Simulation summary

r2SCAN+SOC predicts that tetragonal PtPd₃ (I4/mmm) has a cell volume per atom of 15.0 Å^3/atom.
DFT-PBEsol gives rhombohedral FrNa₂Cu₃P₂ (R3̄m) a cell volume per atom of 22.6 Å^3/atom.
MACE-MPA-0 (machine-learned potential) predicts that LaNiO3 (R-3c) has a cell volume per atom of 11.9 Å^3/atom. Measurements on LaNiO3 (R-3c) find a volume of 11.25 Å³/atom (diffraction).
DFT-PBEsol predicts that rhombohedral CoCu₅Al (R3m) has a cell volume per atom of 11.7 Å^3/atom.
MACE-MPA-0+D3(BJ) (machine-learned potential) predicts that LuS2 (C2/m) has a cell volume per atom of 21.1 Å^3/atom.
PET-MAD-S 1.6 (machine-learned potential) predicts that orthorhombic AgCuIn₂Te₂S₂ (Fmm2) has a cell volume per atom of 27.1 Å^3/atom.
DFT-PBEsol gives orthorhombic Mg₂RuAl (Cmcm) a cell volume per atom of 17.4 Å^3/atom.
PET-OMat-S (machine-learned potential) gives orthorhombic Zr₂CuSi₄ (Cmcm) a cell volume per atom of 16.1 Å^3/atom.